First-principles data

Calculations on hexagonal ZrCu₃Be₂ (space group P6/mmm) with DFT-r2SCAN yield a net magnetic moment of 0.0 μB/atom.

With DFT-r2SCAN, we obtain for orthorhombic MgCoNi (space group Cmcm) a volume of 13 Å³/atom.

With r2SCAN+rVV10, we obtain for cubic Cs₂PbSnI₆ (space group Fm3̄m) a density of 4.68 g/cm³, an energy above competing phases of 44 meV/atom and a cohesive energy of 2.77 eV/atom.

With r2SCAN+U, we obtain for tetragonal Ba₅Mn₃As₂F₁₀ (space group P4mm) a net magnetic moment of 0.2 μB/atom.

With DFT-HSE06, we obtain for monoclinic Li₂Te₂O₅ (space group C2/c) a calculated least direct gap of 3.94 eV.

Calculations on hexagonal ordered Rb₀.₅Na₀.₅Te (space group P6₃/mmc) with r2SCAN+rVV10 yield a density of 3.76 g/cm³, an energy above competing phases of 80 meV/atom and a cohesive energy of 2.62 eV/atom.

Calculations on tetragonal LiAlTe₂ (space group P4₁2₁2) with DFT-HSE06 yield a calculated least direct gap of 3.19 eV.

With DFT-r2SCAN, we obtain for tetragonal LaMnCoGe₂ (space group P4/nmm) a formation energy of -0.6 eV/atom.

Calculations on rhombohedral PdF₄ (space group R3) with DFT-r2SCAN yield a net magnetic moment of 0.0 μB/atom.

Calculations on trigonal CaBe₄CdAs₄ (space group P3̄m1) with DFT-HSE06 yield a net magnetic moment of 0.0 μB/atom.

Calculations on LiMn2F6 (space group C2) with DFT-r2SCAN yield a net magnetic moment of 0.0 μB/atom.

With r2SCAN+U, we obtain for tetragonal FeSnF₅ (space group I4) a formation energy of -2.5 eV/atom.

With r2SCAN+rVV10, we obtain for monoclinic ZnIn₂S₄ (space group P2₁/m) a volume of 23 Å³/atom. As measured, ZnIn2S4 (R3m) has a volume of 22.90 Å³/atom (diffraction).

Calculations on orthorhombic Lu₂O₂S (space group Pnma) with DFT-r2SCAN yield a density of 8.95 g/cm³, an energy above competing phases of 105 meV/atom and a cohesive energy of 6.81 eV/atom. Experimentally, Lu2O2S (hexagonal, P-3m1) has a density of 9.02 g/cm³.

Calculations on orthorhombic Sr₃Cr₂O₅ (space group Immm) with r2SCAN+U yield a largest atomic moment of 2.80 μB, a magnetisation of 0.00 T and a lead of parallel spins over the best other order of -237 meV per magnetic atom.

Calculations on rhombohedral Tl₄Cd₃F₁₂ (space group R3̄m) with DFT-r2SCAN yield a net magnetic moment of 0.0 μB/atom.

With r2SCAN+U, we obtain for monoclinic Li₄CoO₃(O₂) (space group C2/m) a density of 3.51 g/cm³ and an energy above competing phases of 39 meV/atom.

Calculations on triclinic BaO₂H₂(O₂) (space group P1̄) with DFT-r2SCAN yield a density of 4.14 g/cm³, an energy above competing phases of 180 meV/atom and a cohesive energy of 3.79 eV/atom. Measurements on BaO2H2(O2) (phase not stated) find a density of 4.19 g/cm³ (monoclinic, X-ray).

Calculations on monoclinic Cd₂Mn₃Te₅ (space group Cm) with r2SCAN+rVV10 yield a volume of 29 Å³/atom.

With r2SCAN+rVV10, we obtain for 2H-LaBr2 (space group P63/mmc) a density of 4.91 g/cm³, an energy above competing phases of 19 meV/atom and a cohesive energy of 4.46 eV/atom.

With DFT-PBE, we obtain for rhombohedral RbBiS₂ (space group R3̄m) a calculated least direct gap of 1.74 eV.

Calculations on Ca2EuPbO (space group P4/mmm) with r2SCAN+rVV10 yield a density of 6.46 g/cm³, an energy above competing phases of 24 meV/atom, a cohesive energy of 4.31 eV/atom and a states at Fermi level of 0.06 per eV per atom.

Calculations on orthorhombic Cs₂CdCl₄ (space group Cmcm) with DFT-PBE yield a formation energy of -1.7 eV/atom. As measured, Cs2CdCl4 (I4/mmm) has a formation enthalpy of -1326 kJ/mol, or -1.963 eV/atom (powder, 298.1 K, solution calorimetry).

With r2SCAN+rVV10, we obtain for RbOs₂O₆ β-pyrochlore a largest atomic moment of 0.65 μB, a magnetisation of 0.00 T, a size of the spin polarisation at Fermi level of 0.0 % and a lead of parallel spins over the best other order of -54 meV per magnetic atom.

Calculations on trigonal Eu₂IF₃ (space group P3̄m1) with DFT-r2SCAN yield a largest atomic moment of 6.76 μB, a magnetisation of 1.37 T and a lead of parallel spins over the best other order of 1 meV per magnetic atom.

Calculations on chalcopyrite CuAlS₂ (space group I4̄2d) with an optimally tuned hybrid (PBE-based) yield a tuned share of exact exchange at short range of 26.7 % and a spread of the Wannier function that it's tuned on of 2.81 Å².

Calculations on trigonal CsCrF₃ (space group P3₁21) (double counting: following, kelvin: 600) with PBEsol+DMFT at 600 K yield a magnetic ions' share of the states at the poorer edge of the gap by DMFT, taken as 0 if there is no gap or a wide band sets it of 92 %.

With G0W0 with the Bethe-Salpeter equation (from r2SCAN), we obtain for zircon (ZrSiO₄) an energy of the lowest direct exciton by G0W0 and the Bethe-Salpeter equation of 6.53 eV and a calculated binding energy of the exciton that the optical gap counts of 1.06 eV.

Calculations on monoclinic Co₂O(PO₄) (space group C2/c) with r2SCAN+rVV10 yield a formation energy of -1.8 eV/atom.

Calculations on orthorhombic CsSrCl₃ (space group Pnma) with DFT-HSE06 yield a calculated band gap of 6.8 eV.

With DFT-r2SCAN, we obtain for Li2Ni3O6 (space group C2/m) a volume of 9 Å³/atom.

Calculations on monoclinic CaCO₃ (space group C2) with r2SCAN0 yield a formation energy of -2.5 eV/atom. Experiment gives CaCO3 (R-3c) a formation enthalpy of -1207.6 kJ/mol (298 K).